Simulation summary

Crystal & Space group & System & expt. & Method & Remark & Result \\
\hline
Hf4C3N & Pm-3m & - & - & optB86b-vdW & - & formation energy -1.36 eV/atom \\
costibite (CoSbS) & - & (100) face, 3.6 Å film & - & PBE & - & ionization energy 4.80 eV \\
PbHgSeTe & P63mc & - & - & HSEsol & - & computed smallest direct gap 0.992 eV \\
YInScAlN4 & P2/m & - & - & PBE & - & mean electronic relative permittivity 8.537; long-wavelength refractive index (mean over directions) 2.922 \\
VTeSe & P3m1 & isolated sheet, 3 layers & - & PBE+D3(BJ) & - & density of states within about 0.2 eV of the Fermi level 0.560 states/eV per atom; spin polarisation near the Fermi level -2.40 %; largest spin moment on one atom 0.818 μB \\
GeSi2 & P3m1 & (11-20) face, 7.8 Å film, hydrogen-capped & - & HSEsol & - & electron affinity 3.25 eV \\
Hf3Ge2 & P4/mbm & (100) face, 3.6 Å film & - & PET-MAD-S 1.6 (machine-learned potential) & - & surface energy 2.32 J/m2 \\
KNa2AsO4 & I-42m & Si substituting for As, 1 in 4 & - & PBEsol & - & net spin moment of the cell 1 μB; largest spin moment on one atom 0.184 μB \\
GaAlNAs & P2221 & - & - & r2SCAN & doubtful & density of states within about 0.4 eV of the Fermi level 0.084 states/eV per atom \\
PbSnSTe & R3m & (11-20) face, 4.3 Å film & - & PBEsol & - & ionization energy 4.69 eV \\
L12 Fe3Pd & Pm-3m & (111) surface, 8.6 Å film & - & PBEsol & doubtful: it includes the strain energy of another functional's geometry & surface energy 2.17 J/m2 \\
Zr5Ge3 & P63/mcm & Sn-for-Ge substitution, 16.7% Sn & - & PBEsol & - & lattice constant a 8.080 Å; lattice constant c 5.585 Å; mean distance from the doped site to its 11 nearest neighbours 2.996 Å; change in volume per atom 2.478 % \\
CdCl2 & R-3m & isolated sheet, 4 layers & bulk CdCl2 (R-3m): band gap 6.4 eV (single crystal, near-normal-incidence reflectance) & LDA & - & computed band gap 3.28 eV \\
BaIr2P2 & I4/mmm & neutral vacancy on the P sublattice, 25-atom cell, from the pure elements & - & PET-MAD-S 1.6 (machine-learned potential) & - & formation energy 2.00 eV \\
ZrSSe & - & isolated sheet & - & r2SCAN & - & electron affinity 5.21 eV \\
TaW & Pm-3m & (110) surface, 6.9 Å film & - & EAM (force field) & - & surface energy 2.21 J/m2 \\
RuIr3 & Pm-3m & - & Ir0.75Ru0.25 (alloy, Fm-3m): bulk modulus 332 GPa (X-ray diffraction in a diamond anvil cell) & PBE & - & bulk modulus 343 GPa \\
Cd3Hg3S3Te2Se & P31m & - & - & r2SCAN & - & volume 29.3 Å³/atom \\
LiCaN & Pnma & (010) face, 3.6 Å film & - & TPSS & doubtful: it includes the strain energy of another functional's geometry & surface energy 0.83 J/m2 \\
Ga8Se5S3 & P3m1 & neutral vacancy on the Ga sublattice (site 1 of 8), 48-atom cell, from the pure elements & - & r2SCAN+rVV10 & - & formation energy 3.62 eV \\
Cd2ZnSSe2 & I-4m2 & (100) surface, 10.5 Å film & - & HSE06@PBE & - & ionization energy 6.29 eV \\
Co3Ni2 & C2/m & (001) face, 11.6 Å film & - & PBEsol & - & work function 4.58 eV \\
SnGe2N4 & I-42d & - & - & MACE-MPA-0 (machine-learned potential) & - & volume 12.9 Å³/atom \\
FePd & R-3m & neutral vacancy on the Fe sublattice, 32-atom cell & - & PBEsol & - & mean outward shift of the defect site's first shell of neighbours -0.002 Å; largest shift of a host atom 0.052 Å \\
hexagonal La2O2S & P-3m1 & (10-11) face, 12.4 Å film & - & PBEsol+D3(BJ) & doubtful: it includes the strain energy of another functional's geometry & surface energy 0.97 J/m2 \\
AlGaPAs & Pm & - & - & HSE06@PBE & - & computed band gap 2.02 eV \\
HfNbIr2O8 & C2/m & - & - & PBE & - & lattice constant a 9.372 Å; lattice constant b 6.395 Å; lattice constant c 4.687 Å; β of the conventional cell 90.06 ° \\
InAlPAs & R3m & (11-20) face, 8.2 Å film & - & PBE & - & electron affinity 3.94 eV \\
Zn3SSe2 & P3m1 & As-for-S substitution, 1 in 4 & - & PBE & doubtful & net spin moment of the cell 0.242 μB; largest spin moment on one atom 0.036 μB \\
In3As2Sb & P1 & neutral vacancy on the In sublattice (site 5 of 6), 24-atom cell, from the pure elements & - & SevenNet-0+D3(BJ) (machine-learned potential) & - & formation energy 2.00 eV \\
TaNbCN & P3m1 & neutral vacancy on the Ta sublattice, 36-atom cell & - & PBE & - & density of states within about 0.4 eV of the Fermi level 0.528 states/eV per atom \\
ZnSiO3 & C2/m & - & - & PBE & - & shortest distance between two atoms 1.665 Å \\